DFT results

formula, symmetry, theory, volume per atom [Å^3/atom], measured
Lu2RuAl, Fm-3m, DFT-r2SCAN, 19.8, -
CaMnB2O6, C2/c, DFT-r2SCAN, 8.7, -
NiHf2S4, P-3m1, DFT-r2SCAN, 19.0, -
VSb2, I4/mcm, DFT-r2SCAN, 21.4, "volume 20.18 Å³/atom (293 K, diffraction)"
InS, P6_3/mmc, r2SCAN+rVV10, 26.4, InS (Pnnm): volume 23.29 Å³/atom (diffraction)
TaRh4Zn2, Cmmm, DFT-r2SCAN, 14.1, -
Mo3Co2Si3, P6_3/mcm, DFT-r2SCAN, 12.7, -
Sr2Ca3F10, R-3m, DFT-r2SCAN, 15.0, -
Ba12Br5F19, P-62m, DFT-r2SCAN, 21.0, -
ThSiSe, P4/nmm, DFT-r2SCAN, 23.9, -
RbHf3TiN5, R3m, DFT-r2SCAN, 12.8, -
CuGe2BP4, I-4, r2SCAN+rVV10, 16.8, -
Ac3Sc2AsS6, Cmc2_1, r2SCAN+rVV10, 25.9, -
angelellite (Fe4O3(AsO4)2), -, DFT-r2SCAN, 11.2, volume 11.08 Å³/atom (diffraction)
CsBa4Ge3, I4/mcm, r2SCAN+rVV10, 38.5, -
Li2MgZrO4, I-4m2, DFT-r2SCAN, 9.9, -